Compound; Symmetry; Method; Volume [Å3/atom]; measured
LiPd4O5; Pmmm; r²SCAN; 11.8; -
Co2AlGe2; P3m1; DFT-LDA; 12.7; -
zinc-blende BeS; F-43m; r²SCAN; 14.4; -
Hf3Be4C5; R-3m; r²SCAN; 9.8; -
Mn2NiAl2B2; P2/m; r²SCAN; 10.2; -
LiRuAlH6; R3; HSE; 9.3; -
PrFeOS2; Pbcm; r²SCAN; 18.1; -
Zn3In2VO8F; Cmc21; HSE; 11.7; -
MoTe2; P63/mmc; HSE06+D3; 23.6; volume = 24.96 Å³/atom (diffraction)
ThRuAsO; P4/nmm; r²SCAN; 16.9; -
AuScTe2; R3m; HSE; 28.9; -
Cs3AgAl4O8; P-1; GGA-PBEsol; 18.6; -
K3V5O14; P31m; r2SCAN+rVV10; 14.3; volume = 14.72 Å³/atom (100 K, diffraction)
Ra2Pd2Au; Cmcm; r²SCAN; 30.4; -
BaGa4Te7; Pmn21; r²SCAN; 34.1; -
Be5Te4S; I-4; r2SCAN+rVV10; 20.6; -